DFT results

Compound  Space group  System  lab value  Theory  Remark  Result
Bi₃Ta₂N₃O₄  I4̄m2  -  -  GGA-PBEsol  -  average volume per atom 13.6 A^3/atom
ordered Sr₀.₅Ca₀.₅TiO₃  P4/mmm  -  -  DFT-LDA  -  me* 0.51 m0
Na₆SbBi  P6̄m2  +1% uniaxial strain along [1-100]  -  r2SCAN meta-GGA  -  computed band gap 0.54 eV
Sr₂BiTaO₆  R3̄  +3% biaxial strain in the (0001) plane  -  GGA-PBEsol  without LO-TO splitting  highest Γ-point phonon frequency 719 cm^-1
RbAu₃PI  P3m1  +4.5% shear strain between [11-20] and [0001]  -  MACE-MPA-0 (machine-learned potential)  -  energy relative to the unstrained structure 0.591 meV per atom; shearing stress (τ) 0.118 GPa
κ-aluminum oxide  -  -  volume 8.97 Å³/atom (diffraction)  r2SCAN meta-GGA  -  average volume per atom 9.0 A^3/atom
BaSnZrNbO₆  P4mm  -  -  GGA-PBE  -  average volume per atom 14.4 A^3/atom
Mg₂YTaO₆  P4/mmm  -  -  GGA-PBEsol  -  E_form -2.32 eV/atom
fluorite-type nickel disilicide  -  at 12 GPa  NiSi2 (Fm-3m) at ambient pressure: volume 13.17 Å³/atom (diffraction)  PET-MAD-S 1.6 (machine-learned potential)  -  average volume per atom 12.1 A^3/atom
TiSe (titanium monoselenide)  Pnma  +2.4% uniaxial strain along [100], other dimensions held  -  SevenNet-0 (machine-learned potential)  -  energy relative to the unstrained structure 4.472 meV per atom; σ (uniaxial, tension positive) 3.433 GPa
B2 RuZr  Pm-3m  -  -  DFT-LDA  -  near-Fermi-level density of states (DOS, window half-width ≈ 0.2 eV) 0.302 states/eV per atom; avg. Fermi velocity vF 6.406 10⁵ m/s
β-strontium disilicide  -  -  volume 22.63 Å³/atom (diffraction)  GGA-PBE  -  average volume per atom 23.0 A^3/atom
RuCoSi₄  R3̄m  -  -  GGA-PBE  -  near-Fermi-level density of states (DOS, window half-width ≈ 0.2 eV) 0.327 states/eV per atom
YInAlN₃  P3̄m1  P-3m1 order with 33% unlike pairs  -  PET-OMAD-S (machine-learned potential)  -  E_form -0.87 eV/atom
Cr₂CoGa  Fm3̄m  -  -  GGA-PBE  -  crystallographic density Dx 7.559 g/cm^3; average nearest-neighbor distance 2.551 angstrom; lattice parameter along the a axis 5.891 angstrom; mean distance between the chromium site and the 8 closest atoms 2.551 angstrom
Bi₃SbTe₆  -  2D sheet, +1% biaxial strain in its plane  -  HSE06@PBE  -  computed band gap 1.21 eV
In2PSb  P-4m2  -  -  GGA-PBEsol  -  lowest zone-center optical phonon frequency (negative if imaginary) 44.20 cm^-1
LiYTe₂  R3̄m  -  -  DFT-LDA  -  average volume per atom 26.8 A^3/atom
InPbTe₂  P4/mmm  -  -  DFT-LDA  -  near-Fermi-level density of states (DOS, window half-width ≈ 0.2 eV) 0.414 states/eV per atom; avg. Fermi velocity vF 5.583 10⁵ m/s
Al₃PAs₂  P3m1  +1.5% biaxial strain in the (11-20) plane  -  GGA-PBE  -  hole effective mass mh* harmonically averaged over directions 0.278 m0; energy relative to the unstrained structure 4.707 meV per atom; mean in-plane normal stress in the tension-positive convention 2.226 GPa
YScAl2N4  P2/m  -1.5% biaxial strain in the (001) plane, other dimensions held  -  DFT-LDA  -  energy relative to the unstrained structure 8.888 meV per atom; mean in-plane normal stress in the tension-positive convention -9.239 GPa
YAH (yttrium orthoaluminate)  -  -2.4% uniaxial strain along [1-100]  unstrained YAlO3 (P63/mmc): volume 12.34 Å³/atom (diffraction)  MACE-MPA-0+D3(BJ) (machine-learned potential)  -  average volume per atom 11.8 A^3/atom
HfTiGe2  Amm2  +3% biaxial strain in the (001) plane  -  GGA-PBEsol  -  average volume per atom 17.2 A^3/atom
InGaSeTe  -  sheet, -1.2% biaxial strain in its plane  -  AM05  doubtful  E_vac − E_CBM 4.25 eV
ordered CuInS₁.₅Se₀.₅  C2  -  -  PET-OMAD-S+D3(BJ) (machine-learned potential)  without LO-TO splitting  highest Γ-point phonon frequency 324 cm^-1
Tb₃Fe₂Cu₂Pb₄  C2/m  -  -  GGA-PBE  -  average volume per atom 22.2 A^3/atom
Ge₅Si  P3m1  at 0.5 GPa  -  PBE0  -  computed band gap 1.67 eV
ordered Sc₀.₇₅In₀.₂₅N  C2/m  +0.8% biaxial strain in the (100) plane  -  GGA-PBE  -  first-shell In bond distance (max.) 2.358 angstrom; lattice strain perpendicular to the (100) planes -0.369 %
CSiO₄  I4̄  -  -  GGA-PBE  -  average volume per atom 10.8 A^3/atom
GeSi₂O₆  C2  -  -  GGA-PBE  -  me* 0.56 m0
PtIr₃Si₄  P4mm  -  -  PET-OMat-S (machine-learned potential)  -  lowest zone-center optical phonon frequency (negative if imaginary) 59.50 cm^-1
InB2N3  P3m1  -  -  PET-OMat-S (machine-learned potential)  -  modulus of rigidity (Hill average) 97.69 GPa; Young's modulus (Voigt–Reuss–Hill average) 254.0 GPa; elastic stiffness coefficient c11 282.8 GPa; elastic stiffness coefficient c12 146.8 GPa; elastic stiffness coefficient c13 129.6 GPa; elastic stiffness coefficient c33 613.4 GPa